DFT results

Calculations on the (110) surface of NaLiCl2 (P4/mmm) (10.7 Å film) with HSE06 hybrid DFT yield a VBM depth below vacuum of 7.72 eV.
Calculations on a Cd(Mg) center in η-MgZn2 (#194) (1 in 12) with DFT (PBEsol) yield an a-axis lattice constant of 5.139 angstrom, a lattice parameter c of 8.333 angstrom, a mean distance between the dopant and its 16 nearest neighbours of 3.048 angstrom and a per-atom volume change ΔV/V0 of 0.042 %.
With PBE0@PBE, we obtain for rhombohedral Sr2F3Cl (11-20) (#160) (4.2 Å film) a calculated electronic band gap of 7.25 eV.
With HSE06@PBE, we obtain for orthorhombic LiSi2N3 (110) (#36) (4.6 Å film) a calculated electronic band gap of 4.50 eV. In the lab, bulk LiSi2N3 (Cmc21) shows an optical gap of 6.4 eV (the energy of exciton creation, at an unstated temperature, by diffuse reflectance).
Calculations on monoclinic sodium tetrachlorobismuthate (#12) with DFT-LDA yield a lowest zone-center optical phonon frequency (negative if imaginary) of 42.14 cm^-1.
With revPBE, we obtain for monoclinic Cd2YBiO4Br2 (#6) an enthalpy of formation of -1.57 eV/atom.
Calculations on a P(O) center (site 1 of 8) in triclinic silicon(IV) oxide (#1) (1 in 16) with DFT-LDA yield a total spin magnetic moment of the cell of 1 μ_B and a maximum atom-resolved spin moment of 0.900 μ_B.
With PET-OMAD-S (machine-learned potential), we obtain for rhombohedral calcium subnitride (#166) a volume per atom of 24.8 A^3/atom. In the lab, it shows a volume of 24.02 Å³/atom (298 K, diffraction).
With PET-OMat-S (machine-learned potential), we obtain for orthorhombic Fe3CoNi4B4 (#38) a Hill shear modulus of 110.5 GPa, a Young's modulus E in the Hill approximation of 286.4 GPa, a highest Γ-point phonon frequency of the simulation cell of 539.1 cm^-1, an E_mix (ref. FeNiB and CoNiB, both Fmmm) of -0.764 meV/atom, a ν (Hill average) of 0.296 and a speed of sound (longitudinal, polycrystalline) of 6.922 km s⁻¹.
Calculations on hexagonal CoCu (11-20) (#187) (3.7 Å film) with DFT (PBEsol) yield a vacuum work function of 3.80 eV.
Calculations on P substituting for S in zinc-blende ZnS (F-43m) (6.25% P) with DFT (PBE) yield a calculated largest gap near EF of 1.857 eV and a calculated HOMO-LUMO energy gap ΔEHL of 0.000 eV. In experiments on undoped ZnS (sphalerite, F-43m), the band gap is 3.7 eV (0 K).
Calculations on triclinic Mg3ZnCl8 (#1) with DFT (PBEsol) yield an enthalpy of formation of -1.64 eV/atom.